Simulation summary

| formula | symmetry | system | theory | result | lab value |
|---|---|---|---|---|---|
| In₃NPAs | P3m1 | +1.5% uniaxial strain parallel to [0001] | PBE+D3(BJ) | volume 23.4 Å³ per atom | - |
| DyV₈As₅ | Pmmn | - | GGA-PBE | energy of formation -0.46 eV per atom | - |
| orthorhombic zinc germanium nitride | Pna2₁ | - | PBE+D3 | mean electron mass 0.17 electron masses | - |
| B₃N₂Sb | P3m1 | - | LDA | density of states within about 0.2 eV of the Fermi level 0.169 states/eV per atom | - |
| Ca₂NiAl₃O₈ | P2₁ | - | PBE+U | lattice constant a 5.165 Å; lattice constant b 8.773 Å; lattice constant c 8.293 Å; β of the conventional cell 95.30 ° | - |
| WV₃O₈ | Pmmm | shear strain of +2.25% between the [010] and [001] directions | GGA-PBE | mean distance to the nearest neighbour 1.945 Å; shortest distance from W to its first shell of neighbours 1.926 Å; longest distance from W to its first shell of neighbours 1.995 Å | - |
| MgCuTe₂ | P3m1 | - | LDA | density of states within about 0.4 eV of the Fermi level 0.531 states/eV per atom | - |
| RbGeI3 | Pm-3m | - | PBE+SOC | volume 43.0 Å³ per atom | volume 43.07 Å³/atom (diffraction) |